Q: What does PBEsol give for La4Ni4Ge2AsP in Imm2, no. 44?
A: The mean atomic volume is 19.9 Å3/atom.

Q: What does PBEsol give for Ta2WSi2C5 in P3m1?
A: The mean atomic volume is 12.2 Å3/atom.

Task: estimate the MACE-MPA-0 (machine-learned potential) result for TiPd2 in I4/mmm (-3% uniaxial strain along [100]).
Answer: mean atomic volume 15.6 Å3/atom

Q: What does r2SCAN give for Ga4Al3N3As4 in Imm2, no. 44?
A: The mean atomic volume is 17.0 Å3/atom.

Q: What does r²SCAN+D3(BJ) give for Ga7AlTe2Se6 in P3m1, no. 156 (uniaxially strained by -2% along [1-100])?
A: The mean atomic volume is 25.6 Å3/atom.

Q: What does SevenNet-l3i5 (machine-learned potential) give for Pd2CuGe in Fm-3m?
A: The mean atomic volume is 14.4 Å3/atom.

Task: estimate the MEAM (force field) result for Fe3CoMn2 in C2/m, no. 12 (under biaxial strain of -1.6% in the (001) plane).
Answer: mean atomic volume 11.7 Å3/atom

Q: What does PBEsol give for Ta2WSiC4 in P3m1 (+0.75% biaxial strain in the (0001) plane)?
A: The mean atomic volume is 12.8 Å3/atom.

Task: estimate the r2SCAN result for HfTi3Co2Au2 in Cm, no. 8 (P = 5 GPa).
Answer: mean atomic volume 15.3 Å3/atom

Experimentally, unstrained Fe3Si (Fm-3m) has a volume of 11.24 Å³/atom (diffraction).
Task: estimate the PBEsol result for gupeiite (triiron silicide) (uniaxially strained by -4.5% along [111]).
Answer: mean atomic volume 10.3 Å3/atom

Q: What does PBEsol give for SnHgS2 in R-3m, no. 166 (P = 1.5 GPa)?
A: The mean atomic volume is 21.4 Å3/atom.

Task: estimate the r²SCAN+D3(BJ) result for BiSb5S2Te7 in Cm.
Answer: mean atomic volume 31.3 Å3/atom